Simulation summary

According to PET-OMAD-S (machine-learned potential), orthorhombic CaMgSn (space group Pnma) (remark: without LO-TO splitting) has a highest Γ-point phonon frequency of 241 cm⁻¹.
According to r²SCAN, monoclinic Sn₂Ge₂S₃Se (space group Cm) ((001) in-plane biaxial strain of -1%) (remark: doubtful: it relaxed to a cell whose proportions differ from the given one's by over 8%; without LO-TO splitting) has a highest Γ-point phonon frequency of 249 cm⁻¹.
According to HSE, monoclinic ZnCd₃SSe₂Te (space group Cm) (under uniaxial strain of +2% in the [010] direction) (remark: without LO-TO splitting) has a highest Γ-point phonon frequency of 263 cm⁻¹.
At the HSE level, orthorhombic Nb₅Cu (space group Cmmm) (remark: without LO-TO splitting) shows a highest Γ-point phonon frequency of 243 cm⁻¹.
At the HSE level, monoclinic K₂SnBr₄ (space group C2/m) (remark: without LO-TO splitting) shows a highest Γ-point phonon frequency of 136 cm⁻¹.
According to r²SCAN, tetragonal CaCo₂Si₂ (space group I4/mmm) (under uniaxial strain of +2% in the [110] direction) (remark: without LO-TO splitting) has a highest Γ-point phonon frequency of 393 cm⁻¹.
According to PET-OMAD-S+D3(BJ) (machine-learned potential), monoclinic As₄S₅ (space group P2₁) (remark: without LO-TO splitting) has a highest Γ-point phonon frequency of 377 cm⁻¹.
At the PET-OMAD-S (machine-learned potential) level, tetragonal AgTl₃P₂Se₂ (space group P4̄m2) (remark: without LO-TO splitting) shows a highest Γ-point phonon frequency of 287 cm⁻¹.
At the rev-vdW-DF2 level, tetragonal Ta₅V (space group P4/mmm) (remark: without LO-TO splitting) shows a highest Γ-point phonon frequency of 202 cm⁻¹.
According to HSE, InNbO4 (space group P2/c) (+3% shear strain between [100] and [010]) (remark: without LO-TO splitting) has a highest Γ-point phonon frequency of 827 cm⁻¹. Experimentally, unstrained InNbO4 (P2/c) has a highest zone-centre phonon of 817 cm⁻¹ (powder, Raman spectroscopy).
According to HSE06+D3(BJ), tetragonal YBiO₂I₂ (space group P4mm) ((001) in-plane biaxial strain of +2%) (remark: without LO-TO splitting) has a highest Γ-point phonon frequency of 471 cm⁻¹.
According to PET-OMat-S (machine-learned potential), TaAgAl2 (space group P4/mmm) (remark: without LO-TO splitting) has a highest Γ-point phonon frequency of 307 cm⁻¹.
At the BEEF-vdW level, trigonal Mo₂STe₃ (space group P3̄m1) ((0001)-plane biaxial strain: -3%, cell clamped out of plane) (remark: without LO-TO splitting) shows a highest Γ-point phonon frequency of 402 cm⁻¹.
At the PET-OMAD-S (machine-learned potential) level, TiAuAl (space group I4mm) (remark: without LO-TO splitting) shows a highest Γ-point phonon frequency of 306 cm⁻¹.
According to SevenNet-l3i5 (machine-learned potential), trigonal Rb₂KAlF₆ (space group P3̄m1) (remark: without LO-TO splitting) has a highest Γ-point phonon frequency of 550 cm⁻¹.
At the GGA-PBEsol level, TlHGeF6 (space group P1) (on the lattice of TlHSnF6) (remark: without LO-TO splitting) shows a highest Γ-point phonon frequency of 2174 cm⁻¹.